Calculated properties

rhombohedral Pb2SSe (space group R-3m), neutral lead self-interstitial, relative to the pure elements, supercell of 28 atoms / r2SCAN / defect formation energy: 2.70 eV
triclinic Ga2Al3As3Sb2 (space group P1), neutral aluminum on the antimony site (next to 3 Al and 1 Ga), relative to the pure elements, supercell of 30 atoms / PET-OMat-S (machine-learned potential) / defect formation energy: 1.76 eV
γ′-TaCo3, neutral cobalt-site vacancy, simulation box of 32 atoms / PBEsol / mean outward shift of the defect site's first shell of neighbours: -0.014 Å / largest shift of a host atom: 0.079 Å
InGaSe2 (space group P3m1), sheet, 3 layers / vdW-DF-C09 (remark: doubtful) / electron affinity: 4.55 eV
triclinic Hf2SiGeO8 (space group P-1) / MACE-MPA-0+D3(BJ) (machine-learned potential) / bulk modulus: 215 GPa
trigonal BaAlSiH (space group P3m1), tin substituting for aluminum, ε_biaxial = +0.5%, strain plane (0001) in the ordered-cell basis, doping level 1/9 / PBE / lattice constant a: 4.350 Å / lattice constant c: 5.252 Å / mean distance from the doped site to its nearest neighbour: 1.932 Å / change in volume per atom: 0.813 %
cubic NaAg2 (space group Fd-3m), neutral hydrogen in an interstitial position, simulation box of 24 atoms / LAK / density of states within about 0.4 eV of the Fermi level: 0.254 states/eV per atom
α-MgCl2, neutral magnesium-site vacancy, 36-atom supercell at +2% (0001) epitaxial strain / PBE+D3(BJ) / net spin moment of the cell: 1.999 μB / largest spin moment on one atom: 0.229 μB
GaBP2 (space group P3m1) / SCAN / calculated smallest direct gap: 1.389 eV
orthorhombic Nb2CTe (space group Imm2) / PBEsol / density of states within about 0.2 eV of the Fermi level: 0.347 states/eV per atom / mean Fermi velocity: 3.222 10⁵ m/s
Hf3S5Se, As substituting for S (site 1 of 2) in a sheet, 5% As / SCAN / work function: 6.37 eV
hexagonal TaNbP2 (space group P-6m2) / PBE / density of states within about 0.2 eV of the Fermi level: 0.169 states/eV per atom / mean Fermi velocity: 3.715 10⁵ m/s
monoclinic HfZrTaSe6 (space group Cm), ultrathin sheet, number of layers: 1 / PBE+D3(BJ) / mean distance to the nearest neighbour: 2.633 Å / height between the outermost atoms: 3.282 Å / lattice constant a: 3.633 Å / lattice constant b: 18.92 Å
CuAl3 (space group C2/m), (010) surface, 7.0 Å film / PBEsol / mean distance to the nearest neighbour: 2.608 Å / distance between the film's outermost nuclei: 5.644 Å / shortest distance between two atoms: 2.487 Å
cubic BaSrCd2 (space group Fm-3m) / PBE / bulk modulus: 22 GPa
monoclinic CsHSO4 (space group P2_1/c) / PBEsol / calculated widest gap near the Fermi level: 5.694 eV / calculated gap between filled and empty levels: 5.694 eV
trigonal In2GaSbAs2 (space group P3m1), neutral gallium on the indium site (site 1 of 4), simulation box of 48 atoms / r2SCAN / calculated gap between filled and empty levels: 0.000 eV
tetragonal TiSb2(101) surface (space group I4/mcm), slab thickness = 6.5 Å / PBEsol / work function: 4.36 eV
monoclinic Zn5S3Se2 (space group Cm) / PBE / energy of formation: -0.77 eV per atom
monoclinic In3Ga5Sb8 (space group Pm), neutral antimony-site vacancy (site 6 of 8), simulation box of 32 atoms / HSE06 / largest spin moment on one atom: 0.079 μB
ScBiSb2Te6, neutral Te vacancy (site 2 of 6) in a sheet, 20-atom cell / PBEsol (remark: doubtful) / ionization potential: 4.94 eV
cubic CsSrF3 (space group Pm-3m) / PET-MAD-S 1.6 (machine-learned potential) / shear modulus (Hill average): 21.92 GPa / Young's modulus (Hill average): 56.35 GPa / elastic constant C11: 99.30 GPa / elastic constant C12: 16.06 GPa / elastic constant C44: 13.84 GPa / Poisson's ratio (Hill average): 0.286
RuAg2 (space group Fm-3m), (111) surface, 14.4 Å film / PBEsol / calculated band gap: 0.00 eV
tetragonal YNi2B2C(100) surface (space group I4/mmm), slab thickness = 7.1 Å / PBE / work function: 4.09 eV
CdI2-type HfS2, ultrathin sheet, 3 ML / PBE+D3(BJ) / electron affinity: 5.23 eV
monoclinic SnSSe (space group C2/m), ultrathin sheet, 3 ML / HSE06@PBE / calculated band gap: 1.56 eV [expt.: SnSSe (alloy, P-3m1): band gap 1.59 eV (nanostructure, diffuse reflectance)]
tetragonal LaAlGe(110) surface (space group I4_1md), slab thickness = 7.6 Å / LDA / density of states within about 0.2 eV of the Fermi level: 0.504 states/eV per atom
monoclinic Si3Ge3N8 (space group Pm), neutral silicon-site vacancy (site 3 of 3), simulation box of 28 atoms / PBE (remark: doubtful) / largest spin moment on one atom: 0.572 μB
trigonal GeC (space group P3m1), neutral germanium-site vacancy (site 3 of 5), simulation box of 30 atoms / HSE06 (remark: doubtful: the moment doesn't fit the electron count, so bands are partly filled on this k-mesh) / calculated widest gap near the Fermi level: 0.912 eV / calculated gap between filled and empty levels: 0.000 eV / net spin moment of the cell: 0.667 μB / largest spin moment on one atom: 0.391 μB
hexagonal Laves phase ZrAl2 / MACE-MPA-0 (machine-learned potential) / volume: 17.7 Å³ per atom
rhombohedral Sb(0001) surface, slab thickness = 3.7 Å / PBEsol / mean distance to the nearest neighbour: 2.926 Å / distance between the film's outermost nuclei: 1.538 Å / shortest distance between two atoms: 2.926 Å
monoclinic SnGeSi2O8 (space group Pm) / PBEsol / density: 5.575 g/cm³ / mean distance to the nearest neighbour: 1.840 Å / lattice constant a: 4.371 Å / lattice constant b: 2.875 Å / lattice constant c: 8.901 Å / β of the conventional cell: 90.13 °